Calculated properties

We ran MACE-MPA-0 (machine-learned potential) on Na2TlPO4 (Imm2) and found that its softest optical mode frequency at q = 0 (negative if unstable) is -102.7 cm-1.
When Ca2Au2SeTeF2 (P4mm) is calculated with HSE06, the calculated lowest direct band-gap energy E_dir is 1.118 eV and the hole effective mass (harmonic mean over directions) is 0.746 m0.
When the lead copper oxide Pb2CuO4 (I4/mmm) is calculated with HSE06, the volume per atom is 13 Å³ per atom.
When ordered VGe0.5Si1.5 (Amm2) is calculated with PET-MAD-S 1.6 (machine-learned potential), the bulk modulus B is 167 GPa.
We ran PBEsol on the Ti-Nb-Ru-Ga compound TiNbRu3Ga (Amm2) (+3% uniaxial strain along [001], other dimensions held) and found that its electronic density of states near the Fermi level (within about 0.2 eV) is 0.204 states/eV per atom, its energy relative to the unstrained structure is 14.34 meV/atom and its uniaxial stress σ (positive in tension) is 10.35 GPa.
We ran SCAN on the Ta-Rh-Cu compound TaRhCu2 (I4/mmm) and found that its volume per atom is 13 Å³ per atom.
We ran HSE06 on the Pt-Zn-Al compound Pt3Zn2Al (Cmmm) (remark: without LO-TO splitting) and found that its highest optical phonon frequency at Γ is 350 cm-1.
We ran HSE06 on B3As2Sb (P3m1) and found that its calculated lowest direct band-gap energy E_dir is 2.298 eV.
When Cd6Si2N (Fm-3m) is calculated with PBEsol, the softest optical mode frequency at q = 0 (negative if unstable) is -47.07 cm-1.
When V3TiC4 (Cmmm) is calculated with rev-vdW-DF2, the ΔEf is -0.7 eV per atom.
We ran PET-OMat-S (machine-learned potential) on KScSSe (P3m1) (remark: doubtful: the cell is unstable against strain in DFT) and found that its C11 is 69.14 GPa, its C12 is 23.93 GPa, its C13 is 21.53 GPa, its C33 is 92.80 GPa and its C44 is -16.83 GPa.
We ran r2SCAN on 1T-TiSe2 (-1.2% uniaxial strain along [1-100]) and found that its calculated bandgap energy is 0.0 eV. Measurements on unstrained TiSe2 (P-3m1) find a band gap of 0.07 eV.
When the yttrium zirconium fluoride YZrF6 (Fm-3m) is calculated with HSE06, the volume per atom is 20 Å³ per atom.
We ran PBEsol on CdTiSO6 (P312) and found that its volume per atom is 11 Å³ per atom.
We ran r2SCAN+D4 on the rubidium potassium copper oxide RbKCu2O2 (Amm2) and found that its calculated bandgap energy is 1.3 eV.
We ran PBEsol on Li2CdCl2Br2 (Cmmm) (on the lattice of Li2MgCl2Br2) and found that its softest optical mode frequency at q = 0 (negative if unstable) is 70.92 cm-1, its average electronic part of the relative permittivity is 3.748 and its orientationally averaged refractive index in the long-wavelength limit is 1.936.